Calculations on ordered Cd<sub>0.75</sub>Zn<sub>0.25</sub>Te in I-42m, No. 121 with r2SCAN + spin-orbit coupling yield an undoped thermopower S at 600 K with relaxation time inversely proportional to the DOS of -896 μV K⁻¹ and an undoped thermopower S at 900 K with relaxation time inversely proportional to the DOS of -596 μV K⁻¹.

With r2SCAN+U and PBEsol+U, we obtain for MnTiVSe4 in Cm an elastic modulus c<sub>11</sub> of 95.6 GPa, an elastic modulus c<sub>12</sub> of 28.6 GPa, an elastic modulus c<sub>13</sub> of 33.2 GPa, an elastic modulus c<sub>22</sub> of 117 GPa, an elastic modulus c<sub>23</sub> of 34.3 GPa and an elastic modulus c<sub>33</sub> of 101 GPa.

With HSE06 + spin-orbit coupling, we obtain for hole transport in PbK<sub>4</sub>F<sub>6</sub> in R-3c, No. 167 (remark: The holes are so heavy that they may hop rather than move in bands, which the calculation assumes) a max. power factor/τ (T = 300 K) of 8.7 ×10¹⁰ W/(m K² s), a max. power factor/τ (T = 600 K) of 9.2 ×10¹⁰ W/(m K² s) and a max. power factor/τ (T = 900 K) of 7.7 ×10¹⁰ W/(m K² s).

With DFT (r2SCAN), we obtain for magnesium selenate in Cmcm, No. 63 (at 600 K) a single-grain lattice thermal conductivity κ<sub>l</sub> (a axis, 100 nm grain) of 4.5 W m-1 K-1, a κ<sub>L</sub> along b in a single 100 nm grain of 3.1 W m-1 K-1 and a c-axis lattice thermal conductivity of a single 100 nm grain of 3.2 W m-1 K-1.

Calculations on CaSn2F6 in C2/c (at 300 K) with DFT (r2SCAN) yield a κ<sub>ph</sub> of 1.3 W m-1 K-1, a lattice contribution to thermal conductivity in the isotopically pure limit of 1.3 W m-1 K-1, a κ<sub>lat</sub> (grain size 100 nm) of 1.2 W m-1 K-1, a lattice thermal diffusivity α<sub>L</sub> of 0.56 mm²/s, a volumetric heat capacity at constant volume of 2.34 MJ/(m³ K) and a heat-capacity-weighted anharmonic linewidth-to-frequency ratio in percent of 7.5.

With hybrid DFT (HSE06), we obtain for lithium thiophosphate in Pmn2<sub>1</sub>, No. 31 an ε<sub>inf</sub> of 3.77, a RI of 1.94, a birefringence δ of 0.024, a normal-incidence reflectance below the band gap of 0.103 and an electronic contribution to the polarizability of 18.0 Å³ per formula unit.

Calculations on sternbergite (Fe<sub>2</sub>AgS<sub>3</sub>) with DFT (r2SCAN) yield an atomic volume of 20.6 Å³ per atom. In experiments on Fe2AgS3 (Cmce), the volume is 20.36 Å³/atom (diffraction).

With r2SCAN+U and HSE06, we obtain for SnMnMg<sub>2</sub>O<sub>6</sub> in R3, No. 146 a maximum thickness-shear-mode (TSM) coupling coefficient k² of 1.2 %, a maximum e<sub>31</sub>,f of a clamped film of 0.55 C/m2 and a highest piezoelectric harvester figure of merit of 2.5 GPa.

With DFT (r2SCAN), we obtain for hafnium germanate in I4<sub>1</sub>/a, No. 88 a dE_g/dT at room temperature of -0.79 meV/K, a zero-point renormalisation (ZPR) of E<sub>g</sub> of -622 meV, an E<sub>g</sub>(300 K) − E<sub>g</sub>(static lattice) of -743 meV, a temperature-induced bandgap shift from 0 K to 300 K of -121 meV and a mean ε<sub>∞</sub> of 4.30.

Calculations on ordered BeTe<sub>0.5</sub>Se<sub>0.5</sub> in P-4m2, No. 115 with DFT (r2SCAN) yield a wavenumber of the most intense Raman band of 481 cm⁻¹, an area % of the strongest Raman peak of 45, a scattering efficiency of the strongest Raman line of 260 ×10⁻⁹ per cm per sr, a total Raman scattering efficiency S of 570 ×10⁻⁹ per cm per sr and a mean ε<sub>∞</sub> of 6.28.

With r2SCAN+rVV10, we obtain for Al<sub>2</sub>SrTe<sub>4</sub> in P4/nbm, No. 125 (at 600 K) a median free path of the heat carriers of 13 nm, a κ-weighted median phonon speed of 1.8 km s⁻¹ and a median relaxation time of heat-carrying phonons of 6.5 ps.

Calculations on FeBa<sub>2</sub>O<sub>3</sub>F in P4/nmm, No. 129 with r2SCAN+U yield a square root of the c-axis mean-square displacement (MSD) of F at 298 K of 0.117 Å and a root mean square atomic displacement (F, ⊥ c, 298 K) of 0.135 Å.

Calculations on ScGeTaO6 in P42nm with DFT (r2SCAN) yield a maximum phonon frequency of 844 cm⁻¹, an average phonon frequency ⟨ω⟩ of 394 cm⁻¹, a Debye temperature from the mean phonon frequency of 756 K, a widest phononic band gap of 11 cm⁻¹, a phonon zero-point energy E<sub>ZP</sub> of 73.3 meV atom⁻¹ and a gravimetric heat capacity at constant volume (298 K) of 0.416 J/g·K.

Calculations on wurtzite-derived Mg<sub>2</sub>SbN<sub>3</sub> with DFT (r2SCAN) (remark: signs depend on the cell's orientation) yield an ionic contribution to the Pockels coefficient r<sub>33</sub> of 2.12 pm/V, an ionic contribution to the Pockels coefficient r<sub>23</sub> of -0.50 pm/V, an ionic contribution to the Pockels coefficient r<sub>42</sub> of -0.44 pm/V, an ionic contribution to the Pockels coefficient r<sub>51</sub> of -0.48 pm/V and an ionic contribution to the Pockels coefficient r<sub>13</sub> of -0.55 pm/V.

With HSE06 + spin-orbit coupling, we obtain for holes in K3Nb3O6(BO3)2 in P31m a max. power factor/τ (T = 300 K) of 14 ×10¹⁰ W/(m K² s), a max. power factor/τ (T = 600 K) of 26 ×10¹⁰ W/(m K² s) and a max. power factor/τ (T = 900 K) of 33 ×10¹⁰ W/(m K² s).

With r2SCAN+U+rVV10 and HSE06, we obtain for C<sub>2</sub>H<sub>9</sub>FeNO<sub>7</sub>P<sub>2</sub> in P-1, No. 2 an ε<sub>inf</sub> of 2.61, an ε<sub>0</sub> − ε<sub>∞</sub> of 2.55, a RI of 1.62, a birefringence δ of 0.032, a normal-incidence reflectance below the band gap of 0.056 and an electronic contribution to the polarizability of 16.4 Å³ per formula unit.

With hybrid DFT (HSE06), we obtain for negative charge carriers (e⁻) in CRh3Sm in Pm-3m, #221 a max. power factor/τ (T = 300 K) of 0.71 ×10¹⁰ W/(m K² s), a max. power factor/τ (T = 600 K) of 2.5 ×10¹⁰ W/(m K² s) and a max. power factor/τ (T = 900 K) of 4.8 ×10¹⁰ W/(m K² s).

Calculations on trigonal lithium niobate with DFT (r2SCAN) yield a frequency of the highest polar LO mode of 864 cm⁻¹.

Calculations on cesium nickel bromide in P6<sub>3</sub>/mmc, No. 194 with r2SCAN+U+rVV10 yield a total magnetic moment per atom of 0.00 μB per atom.

Calculations on BiGdO<sub>4</sub> in C2/c, No. 15 with DFT (r2SCAN) yield a mean Gd on-site force constant of 204 N/m, a mean Bi on-site force constant of 422 N/m and a mean O on-site force constant of 172 N/m.

Calculations on electrons in La3AgSiS7 in P63 with HSE06 + spin-orbit coupling yield a Seebeck coefficient α for a doping density of 1e+18/cm³ at 600 K of -615 μV K⁻¹, a Seebeck coefficient α for a doping density of 1e+19/cm³ at 600 K of -416 μV K⁻¹, a Seebeck coefficient α for a doping density of 1e+20/cm³ at 600 K of -219 μV K⁻¹ and a Seebeck coefficient α for a doping density of 1e+21/cm³ at 600 K of -35 μV K⁻¹.

Calculations on paraguanajuatite (bismuth selenide) with r2SCAN+rVV10 yield an average linear thermal expansivity at room temperature of 14.5 ppm/K, a mean coefficient of linear thermal expansion from 300 to 1000 K of 14.7 ppm/K, a Gruneisen constant at room temperature of 0.94, a (∂P/∂T)_V at room temperature of 1.3 MPa/K, a ZPE-induced relative change in equilibrium volume of 0.30 % of volume and a 300 K volume of 29.49 Å³ per atom. Experiment gives it a linear thermal expansion coefficient of 13.67 10⁻⁶/K (at 270 K, by x-ray diffraction, on a powder), a Grüneisen parameter of 1.4 and a volume of 28.38 Å³/atom (diffraction).

With DFT (r2SCAN), we obtain for Fe<sub>2</sub>TlS<sub>3</sub> in P2<sub>1</sub>/m, No. 11 a mean Tl on-site force constant of 13 N/m, a mean Fe on-site force constant of 188 N/m and a mean S on-site force constant of 125 N/m.

With r2SCAN+rVV10, we obtain for vanadium monotelluride in P4/nmm, No. 129 a V-projected mean phonon frequency of 226 cm⁻¹ and a Te-projected mean phonon frequency of 114 cm⁻¹.

With DFT (r2SCAN), we obtain for scheelite-type zirconium germanate an electron polaron coupling constant α of 2.57, an electron polaron binding energy of 200 meV, a polaronic electron mass of 2.3 m0, a Fröhlich electron-phonon coupling parameter for holes of 4.28, an E<sub>b</sub> (hole polaron) of 343 meV and an average LO phonon energy of 75 meV.

Calculations on cubic magnesium phosphide with DFT (r2SCAN) yield a calculated band-gap energy of 1.97 eV. Measurements on it find a band gap of 1.6 eV (approximate value).

With DFT (r2SCAN), we obtain for strontium aluminosilicate in P-3c1, No. 165 a root-mean-square displacement of Sr along one axis at 0 K of 0.043 Å, a root-mean-square displacement of Al along one axis at 0 K of 0.044 Å, a root-mean-square displacement of Si along one axis at 0 K of 0.041 Å and a root-mean-square displacement of O along one axis at 0 K of 0.058 Å.

Calculations on rubidium 2-thiobarbiturate in C2/m, No. 12 (at 300 K) with DFT (r2SCAN) yield a phonon frequency below which 50% of the heat is carried of 56 cm⁻¹ and a phonon frequency below which 90% of the heat is carried of 485 cm⁻¹.

Calculations on CuYBaSe<sub>3</sub> in Cmcm, No. 63 with r2SCAN+rVV10 yield a hull distance of 0.0 meV atom⁻¹, a cohesive energy E<sub>c</sub> of 4.99 eV per atom and a density of 5.73 g/cm^3.

With DFT (r2SCAN), we obtain for TaSr<sub>3</sub>NaO<sub>6</sub> in R-3c, No. 167 a frequency of the highest polar LO mode of 644 cm⁻¹.

With r2SCAN+U, we obtain for MnP<sub>4</sub>O<sub>12</sub> in P2<sub>1</sub>, No. 4 (remark: without LO-TO splitting) a highest-frequency Γ mode without LO–TO splitting of 1360 cm⁻¹.

Calculations on V<sub>2</sub>Te<sub>2</sub>O<sub>7</sub>F<sub>2</sub> in P-1, No. 2 with r2SCAN+U+rVV10 yield a r.m.s. amplitude of vibration of vanadium parallel to the a axis at 298 K of 0.081 Å, an rms displacement of V along the b axis at 298 K of 0.108 Å, a square root of the c-axis mean-square displacement (MSD) of V at 298 K of 0.082 Å, a r.m.s. amplitude of vibration of tellurium parallel to the a axis at 298 K of 0.088 Å, an rms displacement of Te along the b axis at 298 K of 0.111 Å and a square root of the c-axis mean-square displacement (MSD) of Te at 298 K of 0.093 Å.